Relaxed structures from a DFT study of Ag on Ce's site in CeO2 (Fm-3m)

They can include metastable forms and reference structures, such as a clean host or a free molecule. Learned potentials proposed many of the starting structures, and made any amorphous part.

A periodic cell (AgCe19O40, charge -1), relaxed in DD-RSH-CAM:
60
Lattice="-2.7188 5.4377 8.1565 8.1565 5.4377 2.7188 -8.1565 5.4377 -2.7188" pbc="T T T"
O -6.649 6.944 -1.206
Ce -2.78 2.802 -0.006
Ce -5.498 5.437 -0.027
Ce -2.781 8.074 -0.007
O -1.389 4.077 1.339
O -1.389 6.8 1.339
O -4.09 4.07 1.353
O 1.332 4.113 1.353
O 4.059 4.076 1.372
O -6.815 6.792 1.413
O -4.09 6.805 1.353
O 1.331 6.762 1.353
O 4.06 6.801 1.372
O -4.093 9.513 1.372
O -1.387 9.504 1.379
O 1.508 9.368 1.514
Ce 0.067 2.719 2.705
Ce -2.712 5.438 2.724
Ce 2.721 5.438 2.709
Ag 7.061 5.439 2.72
Ce -5.441 8.162 2.729
Ce 0.067 8.155 2.705
Ce -2.774 10.876 2.79
O -9.354 9.376 3.926
O -1.377 4.092 4.031
O -1.377 6.783 4.03
O 1.366 4.061 4.064
O -4.1 6.798 4.078
O 1.366 6.815 4.064
O 4.062 6.8 4.092
O 6.769 6.814 4.096
O -6.732 9.521 4.086
O -4.051 9.527 4.071
O -1.361 9.513 4.084
O 1.34 9.522 4.133
O -4.049 12.226 4.072
O -1.359 12.238 4.085
Ce -2.638 8.136 5.446
Ce 2.715 8.152 5.447
Ce -5.416 10.876 5.436
Ce -0.012 10.876 5.442
Ce -2.638 13.616 5.447
Ce -0.023 5.438 5.465
O -1.196 6.939 6.643
O -4.105 6.808 6.778
O 1.425 6.792 6.806
O -6.754 9.536 6.791
O -4.077 9.504 6.793
O -1.375 9.545 6.804
O 1.352 9.528 6.806
O 4.056 9.517 6.799
O -6.755 12.216 6.791
O -4.078 12.246 6.794
O -1.375 12.207 6.803
O 1.351 12.223 6.806
Ce -2.733 10.876 8.149
Ce 2.65 10.876 8.087
Ce -0.04 8.118 8.159
Ce -0.041 13.634 8.159
O 4.049 9.505 9.499

A periodic cell (AgCe19O40, charge -2, net moment 1 μB), relaxed in DD-RSH-CAM with forces of up to 0.16 eV/Å left:
60
Lattice="-2.7188 5.4377 8.1565 8.1565 5.4377 2.7188 -8.1565 5.4377 -2.7188" pbc="T T T"
O -6.657 6.901 -1.258
Ce -2.691 2.68 -0.062
Ce -5.437 5.429 -0.031
Ce -2.712 8.158 -0.032
O -4.092 4.069 1.311
O 1.324 4.1 1.336
O -1.376 6.722 1.314
O -4.095 6.8 1.318
O 1.317 6.776 1.332
O -4.118 9.522 1.337
O -1.375 4.003 1.355
O 4.011 4.09 1.367
O -6.804 6.783 1.393
O 4.011 6.798 1.37
O -1.464 9.366 1.446
O 1.476 9.41 1.487
Ce 0.029 2.682 2.68
Ce -2.725 5.428 2.675
Ce 2.69 5.423 2.701
Ce -5.454 8.153 2.697
Ce -0.007 8.166 2.688
Ce -2.682 10.841 2.673
O 1.343 4.06 4.044
O 6.856 6.714 3.986
O -4.072 6.792 3.996
O -1.374 6.788 4.015
O -6.845 9.52 4.042
O -4.093 9.516 4.047
O -1.35 12.224 4.008
O -1.377 4.083 4.109
O 1.365 6.8 4.068
O 4.116 6.788 4.073
O -1.354 9.52 4.1
O 1.343 9.524 4.121
O -9.584 9.601 4.128
O -4.069 12.255 4.07
Ce -0.046 5.471 5.444
Ce -2.721 8.144 5.427
Ce 2.726 8.158 5.418
Ce -5.417 10.889 5.414
Ce -0.002 10.885 5.441
Ce -2.757 13.631 5.437
O -4.203 6.895 6.63
O -1.261 6.952 6.667
O -6.738 9.519 6.745
O 4.077 9.534 6.72
O -6.739 12.226 6.75
O 1.392 6.786 6.78
O -4.045 9.529 6.783
O 1.368 9.507 6.798
O -1.352 9.595 6.8
O -4.053 12.206 6.78
O 1.363 12.24 6.803
O -1.355 12.313 6.761
Ag -2.726 5.44 8.139
Ce -0.015 8.155 8.148
Ce -2.724 10.873 8.136
Ce 2.707 10.882 8.145
Ce -0.039 13.633 8.176
O 3.926 9.406 9.37

A periodic cell (AgCe19O40, charge -3), relaxed in DD-RSH-CAM:
60
Lattice="-2.7188 5.4377 8.1565 8.1565 5.4377 2.7188 -8.1565 5.4377 -2.7188" pbc="T T T"
O -6.663 6.916 -1.227
Ag 0.002 0.002 0.002
Ce -2.704 2.695 -0.01
Ce -5.445 5.438 -0.02
Ce 0 5.438 0
Ce -2.703 8.182 -0.009
O -4.083 4.069 1.335
O -1.365 4.1 1.327
O -4.083 6.808 1.336
O -1.365 6.777 1.326
O 1.326 4.099 1.367
O 4.023 4.09 1.387
O -6.795 6.787 1.414
O 1.327 6.776 1.366
O 4.023 6.788 1.387
O -4.131 9.528 1.36
O -1.49 9.398 1.494
O 1.494 9.398 1.492
Ce -0.009 2.695 2.706
Ce -2.723 5.439 2.689
Ce 2.689 5.438 2.724
Ce -5.437 8.157 2.72
Ce -0.009 8.181 2.705
Ce -2.696 10.876 2.711
O -9.383 9.399 3.945
O -1.386 4.089 4.022
O -4.077 6.787 4.025
O -1.385 6.787 4.022
O 1.336 4.069 4.085
O 1.336 6.808 4.085
O 4.025 6.786 4.079
O -6.742 9.528 4.078
O -4.053 9.507 4.074
O -1.331 9.527 4.135
O 1.36 9.528 4.133
O -4.052 12.245 4.072
O -1.332 12.225 4.136
O 6.665 6.916 4.213
Ce -0.02 5.439 5.447
Ce 2.719 8.157 5.438
Ce -5.406 10.877 5.434
Ce -2.707 8.133 5.453
Ce 0.005 10.876 5.469
Ce -2.708 13.62 5.452
O -4.211 6.916 6.666
O -1.226 6.917 6.664
O 4.078 9.529 6.744
O 1.414 6.786 6.798
O -6.74 9.528 6.771
O -4.043 9.537 6.791
O -1.351 9.538 6.832
O 1.366 9.507 6.822
O -6.74 12.225 6.771
O -4.043 12.215 6.791
O -1.352 12.215 6.832
O 1.366 12.245 6.822
Ce -0.013 8.133 8.168
Ce 2.728 10.877 8.179
Ce -0.013 13.62 8.167
O 3.945 9.398 9.384

A periodic cell (AgCe19O40, charge +1, net moment 2 μB), relaxed in DD-RSH-CAM:
60
Lattice="-2.7188 5.4377 8.1565 8.1565 5.4377 2.7188 -8.1565 5.4377 -2.7188" pbc="T T T"
O -4.198 6.837 -1.32
Ce -2.695 2.755 -0.028
Ce 0.007 5.436 0.02
Ce -5.369 5.294 0.077
Ce -2.734 8.113 0.058
O -6.79 6.8 1.045
O -1.38 4.124 1.335
O 1.376 3.901 1.391
O -4.076 4.067 1.355
O 4.104 4.155 1.391
O 1.361 6.691 1.376
O -4.048 6.774 1.393
O -4.118 9.511 1.375
O -1.333 6.791 1.46
O -1.442 9.413 1.462
O 1.535 9.355 1.562
Ag 7.221 5.401 2.731
Ce 2.755 5.48 2.73
Ce -5.423 8.169 2.686
Ce -0.102 2.797 2.777
Ce -2.697 5.474 2.758
Ce 0.062 8.159 2.75
Ce -2.719 10.901 2.76
O -9.331 9.395 3.931
O -1.343 4.102 4.024
O -4.075 6.853 4.049
O 1.334 4.093 4.133
O 1.412 6.797 4.073
O 4.114 6.793 4.07
O -6.705 9.546 4.112
O -4.044 9.536 4.079
O -1.355 9.563 4.082
O -4.071 12.247 4.105
O 6.808 6.894 4.205
O 1.368 9.516 4.206
O -1.36 12.266 4.168
O -1.339 6.815 4.299
Ce 0.086 5.345 5.437
Ce -2.768 8.261 5.376
Ce -0.024 10.891 5.426
Ce 2.755 8.137 5.465
Ce -5.44 10.908 5.462
Ce -2.693 13.623 5.512
O -4.095 6.912 6.706
O 1.359 12.26 6.662
O 1.37 6.841 6.799
O -6.699 9.55 6.814
O -1.296 9.503 6.777
O -4.031 9.559 6.779
O 4.115 9.563 6.774
O 1.43 9.57 6.859
O -4.129 12.222 6.875
O -1.394 12.206 6.856
O -1.295 6.799 7.119
Ce 2.757 10.94 8.112
Ce 0.185 8.346 8.179
Ce -0.028 13.625 8.155
O -1.467 6.486 8.36
O 4.008 9.43 9.426
O 1.362 12.274 9.477

A periodic cell (AgCe19O40, charge +3, net moment 4 μB), relaxed in DD-RSH-CAM:
60
Lattice="-2.7188 5.4377 8.1565 8.1565 5.4377 2.7188 -8.1565 5.4377 -2.7188" pbc="T T T"
O -4.082 4.085 -1.315
O -4.205 6.845 -1.303
Ce -2.667 2.688 -0.049
Ce 0.006 5.43 0.026
Ce -2.762 8.098 0.045
Ag -0.3 10.591 0.008
Ce -5.289 5.368 0.149
O -6.785 6.797 1.091
O -1.346 4.034 1.374
O 1.401 3.976 1.391
O -4.049 4.085 1.412
O -4.06 6.764 1.398
O 1.366 6.778 1.389
O -1.42 9.391 1.424
O -4.1 9.499 1.367
O 1.349 9.505 1.43
O -1.353 6.741 1.476
Ce 2.748 5.468 2.721
Ce -5.436 8.179 2.694
Ce -2.725 10.909 2.721
Ce -0.081 2.798 2.79
Ce -2.7 5.427 2.786
Ce -0.019 8.07 2.825
O -4.064 6.853 4.032
O -1.316 4.077 4.098
O 1.34 4.087 4.122
O 6.859 6.716 4.103
O 1.383 6.756 4.099
O 4.118 6.801 4.065
O -9.566 9.511 4.124
O -6.817 9.539 4.098
O -4.115 9.541 4.093
O -1.385 9.534 4.061
O 1.387 9.47 4.087
O -4.078 12.244 4.095
O -1.369 12.261 4.112
O -1.327 6.807 4.286
Ce 0.098 5.377 5.423
Ce -2.828 8.275 5.383
Ce -0.024 10.883 5.391
Ce 2.76 8.147 5.463
Ce -5.477 10.911 5.466
Ce -2.722 13.577 5.486
O -4.111 6.906 6.69
O 1.349 12.282 6.687
O 1.371 6.848 6.812
O -4.07 9.567 6.803
O -1.312 9.556 6.775
O 1.429 9.603 6.789
O -1.371 12.236 6.819
O 4.124 9.538 6.855
O -4.137 12.226 6.853
O -1.279 6.894 7.084
Ce 2.78 11 8.135
Ce -0.004 13.566 8.115
Ce 0.22 8.421 8.152
O -1.477 6.665 8.332
O 3.99 9.446 9.535
O 1.414 9.597 9.523
O 1.355 12.263 9.468

A periodic cell (AgCe19O40, charge +2, net moment 3 μB), relaxed in DD-RSH-CAM with forces of up to 0.10 eV/Å left:
60
Lattice="-2.7188 5.4377 8.1565 8.1565 5.4377 2.7188 -8.1565 5.4377 -2.7188" pbc="T T T"
O -4.202 6.844 -1.324
Ce -2.696 2.727 -0.097
Ag -0.383 10.548 -0.09
Ce -0.002 5.433 0.018
Ce -5.366 5.295 0.089
Ce -2.755 8.098 0.066
O -6.794 6.812 1.072
O -1.373 4.015 1.355
O 1.387 3.954 1.403
O -4.086 4.07 1.366
O 4.104 4.169 1.391
O 1.345 6.721 1.357
O -4.063 6.763 1.396
O -1.441 9.421 1.426
O -4.125 9.501 1.378
O -1.351 6.749 1.475
O 1.506 9.39 1.547
Ce 2.752 5.491 2.717
Ce -5.441 8.15 2.694
Ce -2.758 10.836 2.736
Ce -0.04 2.838 2.81
Ce -2.711 5.441 2.758
Ce 0.059 8.149 2.764
O -1.319 4.101 4.046
O -4.073 6.831 4.032
O -9.469 9.47 3.993
O 1.329 4.1 4.128
O 6.847 6.74 4.088
O 1.418 6.794 4.066
O 4.14 6.796 4.071
O -4.091 9.515 4.079
O -6.781 9.555 4.104
O -1.384 9.554 4.066
O -4.1 12.223 4.101
O -1.381 12.282 4.086
O 1.349 9.511 4.195
O -1.337 6.815 4.342
Ce 0.073 5.373 5.439
Ce -2.801 8.253 5.378
Ce -0.034 10.886 5.413
Ce 2.759 8.143 5.466
Ce -5.466 10.919 5.462
Ce -2.706 13.588 5.468
O -4.129 6.919 6.682
O 1.349 12.272 6.667
O 1.334 6.856 6.794
O -6.715 9.545 6.809
O -1.299 9.508 6.779
O 4.127 9.531 6.807
O -4.042 9.576 6.783
O 1.434 9.591 6.846
O -1.397 12.219 6.812
O -4.13 12.233 6.865
O -1.344 6.835 7.242
Ce 2.755 10.98 8.124
Ce 0.214 8.39 8.179
Ce -0.054 13.635 8.152
O -1.533 6.601 8.492
O 3.958 9.435 9.473
O 1.336 12.284 9.468

A periodic cell (AgCe19O40, net moment 1 μB), relaxed in HSE06:
60
Lattice="-2.7188 5.4377 8.1565 8.1565 5.4377 2.7188 -8.1565 5.4377 -2.7188" pbc="T T T"
O -4.151 4.064 -1.331
O -6.665 6.94 -1.214
Ce -2.798 2.807 -0.003
Ce -0.017 5.439 0.003
Ce -5.454 5.537 0.024
Ce -2.756 8.101 -0.016
O -4.088 4.112 1.377
O -1.383 4.078 1.35
O 1.331 4.149 1.356
O -6.808 6.782 1.416
O -4.096 6.829 1.353
O -1.386 6.796 1.356
O 1.35 6.848 1.381
O -4.062 9.537 1.366
O -1.331 9.507 1.382
O 1.376 9.508 1.372
Ce 0.054 2.736 2.711
Ce -2.722 5.421 2.734
Ce 2.718 5.444 2.705
Ag 7.064 5.455 2.72
Ce -5.424 8.178 2.726
Ce -0.021 8.097 2.76
Ce -2.769 10.882 2.787
O -1.374 4.085 4.043
O -1.385 6.782 4.041
O -9.371 9.367 3.963
O 1.358 9.49 4.037
O 1.373 4.059 4.073
O -4.103 6.789 4.082
O 1.332 6.784 4.096
O 4.045 6.827 4.077
O 6.767 6.825 4.099
O -6.727 9.512 4.092
O -4.047 9.519 4.08
O -1.359 9.497 4.094
O -4.053 12.218 4.074
O -1.356 12.232 4.08
Ce 2.703 8.148 5.438
Ce -5.428 10.88 5.44
Ce -0.017 10.854 5.423
Ce -2.651 13.602 5.444
Ce -0.025 5.434 5.484
Ce -2.663 8.134 5.466
O -1.228 6.906 6.673
O -4.105 6.824 6.783
O 1.413 6.787 6.825
O -4.13 9.525 6.799
O -1.404 9.524 6.811
O 1.333 9.519 6.763
O 4.051 9.5 6.807
O -6.741 12.211 6.811
O -1.359 12.178 6.796
O 1.349 12.229 6.793
O -4.063 12.258 6.797
Ce -0.047 8.12 8.146
Ce 2.662 10.865 8.086
Ce 0.006 13.572 8.071
O 1.345 9.495 9.504
O 4.07 9.516 9.498
O 1.348 12.215 9.497

A periodic cell (AgCe19O40, atomic moments summing to 0.8 μB), relaxed in r2SCAN with forces of up to 0.18 eV/Å left:
60
Lattice="-2.7188 5.4377 8.1565 8.1565 5.4377 2.7188 -8.1565 5.4377 -2.7188" pbc="T T T"
O -6.696 6.92 -1.234
Ce -2.754 2.781 0.015
Ce -5.506 5.451 -0.036
Ce -2.774 8.088 -0.003
O 1.345 4.111 1.349
O -1.386 6.802 1.329
O -4.094 4.085 1.353
O -1.38 4.086 1.381
O -6.827 6.811 1.421
O -4.102 6.797 1.356
O 1.352 6.759 1.359
O 4.085 6.793 1.382
O 1.454 9.412 1.425
O -4.07 9.504 1.371
O -1.365 9.5 1.378
Ce 0.051 2.723 2.72
Ce -2.721 5.443 2.726
Ce 2.737 5.42 2.717
Ag 7.132 5.442 2.72
Ce -5.457 8.159 2.729
Ce 0.038 8.172 2.689
Ce -2.767 10.865 2.768
O -1.359 6.795 4.015
O -1.351 4.066 4.123
O 1.383 4.098 4.066
O -4.094 6.789 4.079
O 1.376 6.827 4.061
O 4.081 6.799 4.093
O 6.795 6.822 4.097
O -9.486 9.513 4.059
O -6.845 9.5 4.063
O -4.098 9.513 4.09
O -1.383 9.509 4.075
O 1.327 9.532 4.095
O -4.08 12.225 4.072
O -1.389 12.222 4.063
Ce 0.009 5.519 5.422
Ce -2.672 8.14 5.442
Ce 2.709 8.169 5.429
Ce -5.449 10.862 5.434
Ce -0.02 10.884 5.439
Ce -2.731 13.564 5.4
O -1.249 6.89 6.672
O -4.081 6.813 6.771
O 1.407 6.789 6.791
O -6.766 9.516 6.796
O -4.083 9.506 6.81
O 1.342 9.516 6.79
O 4.06 9.508 6.792
O -1.382 9.562 6.795
O -6.773 12.208 6.784
O -4.089 12.23 6.776
O 1.353 12.22 6.827
O -1.365 12.29 6.78
Ce 2.666 10.868 8.097
Ce -0.047 8.118 8.159
Ce -2.725 10.88 8.15
Ce -0.006 13.592 8.226
O 1.37 9.498 9.515
O 4.111 9.492 9.493

A periodic cell (AgCe19O40, atomic moments summing to 0.8 μB), relaxed in r2SCAN with forces of up to 0.13 eV/Å left:
60
Lattice="-2.7188 5.4377 8.1565 8.1565 5.4377 2.7188 -8.1565 5.4377 -2.7188" pbc="T T T"
O -4.146 4.072 -1.339
O -4.042 6.781 -1.347
O -6.693 6.904 -1.239
Ce -2.787 2.793 -0.001
Ce -0.017 5.44 0.004
Ce -5.463 5.51 0.005
Ce -2.752 8.112 -0.01
O -4.094 4.102 1.373
O -1.385 4.079 1.355
O 1.337 4.132 1.357
O -6.809 6.789 1.406
O -4.092 6.823 1.356
O -1.384 6.797 1.356
O 1.353 6.84 1.377
O -4.048 9.532 1.364
O -1.311 9.503 1.383
O 1.371 9.504 1.37
Ce 0.044 2.734 2.715
Ce -2.73 5.428 2.728
Ce 2.719 5.44 2.714
Ag 7.126 5.454 2.718
Ce -0.013 8.111 2.748
Ce -5.428 8.17 2.725
Ce -2.754 10.882 2.778
O -1.385 6.781 4.045
O -9.403 9.399 3.996
O 1.356 9.494 4.033
O -1.371 4.08 4.056
O 1.384 4.065 4.079
O -4.105 6.791 4.085
O 1.344 6.788 4.091
O 4.065 6.816 4.079
O 6.788 6.831 4.1
O -6.745 9.509 4.094
O -4.058 9.522 4.083
O -1.362 9.498 4.081
O -4.062 12.223 4.077
O -1.356 12.227 4.075
Ce 2.703 8.147 5.441
Ce -5.435 10.878 5.445
Ce -0.018 10.857 5.428
Ce -2.669 13.6 5.443
Ce -0.025 5.436 5.48
Ce -2.678 8.14 5.458
O -1.244 6.905 6.681
O -4.093 6.827 6.779
O 1.4 6.785 6.822
O -4.124 9.52 6.805
O -1.402 9.534 6.805
O 1.332 9.516 6.765
O 4.051 9.506 6.805
O -1.365 12.192 6.796
O 1.345 12.227 6.785
O -4.074 12.255 6.799
Ce -0.046 8.122 8.149
Ce 2.661 10.867 8.096
Ce -0.009 13.588 8.095
O 1.356 9.502 9.511
O 4.082 9.511 9.49
O 1.357 12.223 9.502

A periodic cell (AgCe19O40, charge -2, net moment 1 μB), relaxed in DD-RSH-CAM:
60
Lattice="-2.7188 5.4377 8.1565 8.1565 5.4377 2.7188 -8.1565 5.4377 -2.7188" pbc="T T T"
O -6.851 6.709 -1.428
Ce -2.693 2.713 -0.006
Ce -5.447 5.409 -0.042
Ce -2.679 8.194 0.027
O -1.332 4.097 1.319
O -6.76 6.798 1.312
O -4.042 6.815 1.344
O -1.336 6.774 1.327
O 1.398 4.001 1.365
O -4.068 4.08 1.365
O 1.356 6.716 1.369
O 4.06 6.792 1.36
O -4.11 9.527 1.352
O -1.457 9.412 1.496
O 1.491 9.359 1.456
Ce -0.016 2.681 2.682
Ce 2.724 5.429 2.716
Ce -2.701 5.45 2.696
Ce -5.417 8.16 2.704
Ce 0.011 8.158 2.706
Ce -2.693 10.882 2.718
O -1.366 4.078 4.016
O -4.054 6.792 4.036
O -1.362 6.785 4.015
O -9.351 9.419 3.956
O 1.356 4.077 4.082
O 1.361 6.804 4.083
O 4.039 6.792 4.063
O -6.717 9.518 4.084
O -4.04 9.514 4.065
O -1.316 9.524 4.132
O 1.376 9.527 4.112
O -4.031 12.242 4.065
O -1.31 12.231 4.132
O 6.671 6.901 4.193
Ce 0.016 5.433 5.43
Ce -2.688 8.156 5.441
Ce 2.739 8.155 5.444
Ag -10.858 10.872 5.43
Ce -5.401 10.886 5.431
Ce 0.023 10.862 5.451
Ce -2.659 13.632 5.464
O -1.217 6.908 6.649
O -4.166 6.949 6.694
O 1.434 6.783 6.796
O -6.736 9.527 6.785
O -1.341 9.545 6.821
O 1.365 9.495 6.804
O 4.083 9.52 6.835
O -4.034 9.593 6.779
O -6.83 12.23 6.782
O -1.345 12.222 6.828
O 1.391 12.23 6.781
O -4.075 12.309 6.782
Ce 0.001 8.119 8.122
Ce -2.699 10.876 8.152
Ce 2.769 10.908 8.188
Ce 0.015 13.602 8.154
O 1.434 9.527 9.523
O 4.173 9.602 9.575

A periodic cell (AgCe19O40, charge -2, atomic moments summing to 0.9 μB), relaxed in r2SCAN with forces of up to 0.17 eV/Å left:
60
Lattice="-2.7188 5.4377 8.1565 8.1565 5.4377 2.7188 -8.1565 5.4377 -2.7188" pbc="T T T"
O -6.89 6.724 -1.426
O -4.133 6.793 -1.355
Ce -2.733 2.705 0.004
Ce -5.485 5.412 -0.035
Ce -0.022 5.435 0.006
Ce -2.724 8.186 0.027
O -1.374 4.092 1.336
O -6.804 6.791 1.328
O -1.381 6.775 1.334
O 1.351 4.022 1.375
O -4.105 4.072 1.37
O 4.096 4.079 1.366
O 1.322 6.742 1.368
O -4.095 6.804 1.357
O 4.028 6.79 1.369
O 1.408 9.405 1.429
O -4.15 9.525 1.354
O -1.487 9.429 1.491
Ce -0.054 2.682 2.694
Ce -2.747 5.439 2.703
Ce 2.679 5.429 2.719
Ag 8.139 5.441 2.727
Ce -5.459 8.155 2.717
Ce -0.028 8.163 2.71
Ce -2.73 10.882 2.728
O -1.408 4.081 4.027
O -1.403 6.79 4.027
O -9.408 9.425 3.981
O 1.313 4.066 4.086
O -4.101 6.786 4.058
O 1.319 6.798 4.093
O 4.002 6.788 4.075
O -6.759 9.524 4.092
O -4.079 9.51 4.072
O -1.355 9.527 4.138
O 1.343 9.522 4.106
O -4.074 12.245 4.079
O -1.352 12.236 4.137
O 6.651 6.88 4.181
Ce -0.031 5.429 5.443
Ce 2.699 8.156 5.45
Ce -5.439 10.886 5.443
Ce -2.73 8.151 5.455
Ce -0.013 10.869 5.459
Ce -2.708 13.63 5.471
O -4.172 6.911 6.732
O -1.278 6.879 6.679
O 1.387 6.79 6.811
O -6.787 9.521 6.795
O -1.378 9.532 6.834
O 1.335 9.509 6.808
O 4.043 9.52 6.84
O -4.083 9.572 6.796
O -1.389 12.213 6.831
O 1.342 12.241 6.796
O -4.111 12.291 6.792
Ce -0.034 8.124 8.142
Ce 2.724 10.9 8.198
Ce -0.03 13.607 8.164
O 4.132 9.594 9.595
